Crystal  Symmetry  Case  Functional  Remark  Result  lab value
CdZnGe2As4  I-4  -  r2SCAN  -  bulk modulus B_0 65 GPa  -
ZrScGe₄  Amm2  -  r2SCAN  -  bulk modulus B_0 99 GPa  -
Sc₂SiS  R3̄m  temperature: 300, grain: 20  Boltzmann equation in r2SCAN  without scattering by electrons; metallic, and in good metals electrons carry most of the heat; the lattice part leaves out scattering by electrons, so may be too high  Tr(κ_L)/3 at 300 K from DFT (r2SCAN) and the Boltzmann transport equation 15.81 W/m-K; minimum over directions of the lattice thermal conductivity κ_l at 300 K from r2SCAN Boltzmann transport 15.62 W/m-K; anisotropy factor κ_lat(max)/κ_lat(min) at T = 300 K from the BTE with the r2SCAN meta-GGA 1.04; r²SCAN κ_l,avg at T = 300 K and grain size d = 20 nm 7.03 W/m-K  -
Mg₂CaSb₂  P3̄m1  -  r2SCAN  -  average volume per atom 28.5 Å³ per atom  volume = 28.51 Å³/atom (diffraction)
NiMg₃O₄  R3̄m  -  r2SCAN  -  shear modulus μ 126 GPa; tensile modulus 307 GPa  -
Ca2P6O17  P21  -  r2SCAN+rVV10  -  net magnetic moment μ 0.00 μB per atom  -
Zn2Ga2O5  Cmcm  -  r2SCAN  -  mass per unit volume 5.55 g/cc; signed distance to the hull of all other phases (positive above) 97 meV per atom; cohesive energy per atom 4.37 eV per atom  -
calcium-ferrite-type CaGa2O4  Pnma  -  HSEsol  -  average volume per atom 10.0 Å³ per atom  CaGa2O4 (P21/c): volume = 13.29 Å³/atom (diffraction)
SnHgCu₂Te₃S  Cm  -  HSEsol  -  ΔE_f -0.28 eV per atom  -
RuK₂Cl₆  C2/m  -  time-dependent r2SCAN  -  position of the main maximum of −Im(1/ε) in TD-DFT 23.9 eV  -
GaCdSbS  R3m  -  HSE06  -  theoretical smallest valence-to-conduction band separation at the same k-point 0.86 eV; mass per unit volume 5.11 g/cc; signed distance to the hull of all other phases (positive above) 13 meV per atom  -
stannite SnHgCu₂Se₄  -  -  r2SCAN  -  average volume per atom 24.7 Å³ per atom  volume = 24.25 Å³/atom (diffraction)
GaInAg₂Te₂Se₂  C2  -  r2SCAN+rVV10  -  average volume per atom 28.9 Å³ per atom  -
Mo₃Si₄  I4/mmm  -  anisotropic Eliashberg theory in r2SCAN  -  T_c (anisotropic Eliashberg, r2SCAN, any SOC correction included) 0.0 K  -
BiPtSb(211) surface  P2₁3  -  r2SCAN  -  surface energy 0.90 J m⁻²  -
Mg₃TeO₆  R3̄  -  a fit to the RPA's screening (on r2SCAN's bands)  -  inverse screening length μ 1.42 Å⁻¹  -